MN15 predicts that Ta-site Re in wolframite-type ScTaO<sub>4</sub> (1 out of 4) (remark: doubtful) has a calculated widest DOS gap near the Fermi level E<sub>F</sub> of 3.895 eV.
r²SCAN+D4 predicts that the (110) surface of AgCu in P4/mmm (8.2 Å film) (remark: doubtful) has a density of states within about 0.2 eV of the Fermi energy of 0.315 states/eV per atom.
DFT-r2SCAN gives Na-site Pb (7-fold site) in Na<sub>2</sub>PdS<sub>2</sub> in No. 36 (1 out of 12) a lattice parameter along the a axis of 3.572 Å, a unit-cell parameter b of 10.35 Å, a length of lattice vector c of 11.01 Å, an average nearest-neighbor distance at the 7-coordinate dopant site of 2.985 Å and a relative change in volume per atom of 2.042 %.
DFT-HSE06 predicts that O substituting for N in Ba4N2FBr in R-3m (1 in 8) has a calculated widest DOS gap near the Fermi level E<sub>F</sub> of 1.703 eV and a calculated HOMO-LUMO gap of 0.000 eV.
MS0 gives Ga<sub>3</sub>PAs<sub>2</sub>(100) in No. 5 (thickness t = 11.8 Å) an E<sub>vac</sub> − E<sub>CBM</sub> of 4.00 eV.
r²SCAN+rVV10 gives Ga substituting for Ge (4-fold site) in GeS in Amm2 (1 in 12) a substitutional energy of -0.03 eV.
PBEsol+D3(BJ) gives KClF<sub>6</sub>(11-20) in No. 148 (thickness t = 11.2 Å) a calculated direct gap E<sub>g</sub>,dir of 3.194 eV.
DFT-HSE06 gives a neutral Pd vacancy in PdIn<sub>2</sub> in No. 140 (24-atom simulation cell, Pd-rich chemical potentials) (remark: doubtful: it includes the strain energy of another functional's geometry) a formation energy E<sub>f</sub> of 1.93 eV.
DFT-PBEsol predicts that the (101) surface of CaPd2Au4 in I4/mmm (8.4 Å film) has a specific surface energy of 1.30 J/m^2.
DFT-r2SCAN predicts that a neutral Pt vacancy (site 2 of 5) in RuPt14Pd in P4/mmm (32-atom cell) has a density of states within about 0.4 eV of the Fermi energy of 1.432 states/eV per atom.
r²SCAN+rVV10 predicts that Zn-site Fe in stannite-type Cu<sub>2</sub>ZnSnS<sub>4</sub> (1 out of 4) has a net spin magnetisation per cell of 4 μB and a maximum site-projected spin moment of 3.275 μB.
WC gives a neutral Sn-on-Hg antisite defect in BaHgSnS<sub>4</sub> in No. 40 (28 atoms/cell) a calculated widest DOS gap near the Fermi level E<sub>F</sub> of 1.318 eV and a calculated HOMO-LUMO gap of 1.318 eV. In experiments on undoped BaHgSnS4 (Ama2), the band gap is 2.77 eV (powder).
MACE-MPA-0 (machine-learned potential) gives HfTi2N in Cmmm an E<sub>form</sub> of -1.02 eV per atom.
DFT-r2SCAN predicts that a neutral Te vacancy in CoGeTe in No. 61 (24-atom simulation cell, with respect to the elemental phases) has a formation energy E<sub>f</sub> of 2.88 eV.
DFT-r2SCAN predicts that V<sub>2</sub>Mn<sub>3</sub>CoSi<sub>2</sub>(11-20) in No. 160 (thickness t = 5.9 Å) (remark: doubtful) has a WF of 4.67 eV.
optB86b-vdW predicts that a neutral Br vacancy in KIn<sub>2</sub>ClBr<sub>2</sub> in No. 139 (30-atom simulation cell, with respect to the elemental phases) (remark: doubtful: it includes the strain energy of another functional's geometry) has a formation energy E<sub>f</sub> of 3.17 eV.
DFT-PBEsol gives SmB2C2 in P4/mbm a V/N of 10.6 Å3/atom.
CHGNet 0.3.0 (machine-learned potential) gives Fe<sub>2</sub>IrRh<sub>6</sub>(100) in No. 12 (thickness t = 12.4 Å) a specific surface energy of 1.48 J/m^2.
DFT-r2SCAN gives Ba<sub>2</sub>Bi<sub>2</sub>O<sub>2</sub>Te<sub>3</sub>(010) in No. 12 (thickness t = 6.5 Å) an average nearest-neighbor distance ⟨d<sub>NN</sub>⟩ of 2.516 Å, a distance between the top and bottom atomic planes of the slab of 4.564 Å and a smallest interatomic separation of 2.041 Å.
r²SCAN+rVV10 predicts that Os substituting for Mn (8-fold site) in VMn2Se3 in Pm (1 in 8) has a calculated HOMO-LUMO gap of 0.048 eV.
DFT-PBEsol predicts that the (0001) surface of Sc2Hf2Co3 in R-3m (14.0 Å film) has a density of states within about 0.2 eV of the Fermi energy of 0.515 states/eV per atom.
rVV10 predicts that Bi substituting for Te (site 1 of 4) in InAl3Te4 in P63mc (1 in 24) (remark: doubtful: the moment doesn't fit the electron count, so bands are partly filled on this k-mesh) has a net spin magnetisation per cell of 0.556 μB and a maximum site-projected spin moment of 0.063 μB.
WC predicts that Li<sub>2</sub>NiO<sub>2</sub>(0001) in No. 164 (thickness t = 4.9 Å) has an IP of 2.35 eV.
DFT-PBEsol gives vanadium-site Cr (site 3 of 3) in Ba<sub>2</sub>V<sub>3</sub>O<sub>9</sub> in No. 4 (1 out of 6) a net spin magnetisation per cell of 3 μB.
r²SCAN+rVV10 predicts that BaRh<sub>2</sub>Sb(10-10) in No. 166 (thickness t = 5.2 Å) has a specific surface energy of 1.02 J/m^2.
DFT-PBEsol predicts that SrIn<sub>2</sub>N<sub>2</sub> in No. 194 (remark: without LO-TO splitting) has a top zone-centre optical mode of 482 cm-1.
DFT-HSE06 gives Al<sub>3</sub>BP<sub>3</sub>As in No. 25 a calculated direct gap E<sub>g</sub>,dir of 1.310 eV.
DFT-r2SCAN gives a (001) film of Ir<sub>2</sub>RhAl<sub>8</sub> (about 11 Å thick, orientation given in the ordered crystal's axes, with platinum in place of the outermost aluminum) a WF of 5.07 eV.
DFT-r2SCAN predicts that ZrTiSn(10-10) in No. 189 (thickness t = 12.9 Å) has a specific surface energy of 2.00 J/m^2.
DFT-HSE06 gives ZnGaAlO<sub>4</sub> in No. 74 a calculated band-gap energy of 5.04 eV.
DFT-PBEsol gives UBC(100) in No. 63 (thickness t = 9.0 Å) a density of states within about 0.2 eV of the Fermi energy of 1.261 states/eV per atom.
DFT-r2SCAN gives Cu-site Ag in KNaCuAs in No. 11 (1 out of 8) a substitutional energy of -0.03 eV.